Calculated properties

Crystal & Space group & Case & Functional & Remark & Result & experimental value \\
\hline
HfTi3C3N & #160 & (0001) in-plane biaxial strain of -1.5% & PET-OMat-S (machine-learned potential) & - & average volume per atom 10.4 Å3/atom & - \\
CsAlSeTe & #69 & ε = +3% along [010], all other strain components zero & PBE & - & calculated direct gap Eg,dir 2.292 eV & - \\
Hg2P3Cl & #15 & +0.8% axial strain in the [100] direction & PBEsol & - & cell length a 7.920 angstrom; lattice parameter b 8.781 angstrom; lattice parameter c 7.568 angstrom; ρ 6.759 g cm⁻³; average nearest-neighbour interatomic distance 2.415 angstrom; shortest center-to-vertex distance in the Hg coordination polyhedron 2.458 angstrom & Hg2P3Cl (C2/c): a = 7.834, b = 8.844 Å (crystal structure refinement, on the paper's own axes) \\
WMoS3Se & - & 2D sheet & PBE0@PBE & - & calculated band gap Eg 2.87 eV & - \\
SiPd & #119 & - & PBE & - & average DOS within approximately ±0.2 eV of the Fermi level 0.530 states/eV per atom; mean carrier speed at the Fermi energy 6.821 10⁵ m/s & - \\
ScZr2C3 & #139 & (110) in-plane biaxial strain of +3% & CHGNet 0.3.0 (machine-learned potential) & - & average volume per atom 13.5 Å3/atom & - \\
InAlSeTe & #156 & (0001) in-plane biaxial strain of -0.8% & rev-vdW-DF2 & - & hole effective mass (harmonic mean over directions) 0.298 m₀; strain energy per atom 0.993 meV per atom; half-trace of the in-plane stress tensor (compression negative) -0.641 GPa & - \\
manganese sulfide (MnS) & #225 & - & HSE03 & not the ground state & net magnetization 2.48 μB per atom & - \\
CdSn5S6 & Pm & -1.5% biaxial strain in the (010) plane & r2SCAN+rVV10 & - & cell length a 5.864 angstrom; lattice parameter b 4.034 angstrom; lattice parameter c 11.90 angstrom; ρ 5.370 g cm⁻³; average nearest-neighbour interatomic distance 2.614 angstrom; shortest center-to-vertex distance in the S coordination polyhedron 2.552 angstrom & - \\
ZrTiSn2S8 & - & 2D sheet & HSE06 & - & electron affinity χ 6.12 eV & - \\
InGaSe3 & R32 & - & r2SCAN & - & average DOS within approximately ±0.2 eV of the Fermi level 0.121 states/eV per atom; VRH shear modulus G 19.91 GPa; VRH Young's modulus 54.58 GPa; second-order elastic constant C11 109.3 GPa; second-order elastic constant C12 66.06 GPa; second-order elastic constant C13 42.99 GPa & - \\
sodium orthostannate (Na4SnO4) & #2 & - & PBE & - & electron effective mass 0.38 m₀ & - \\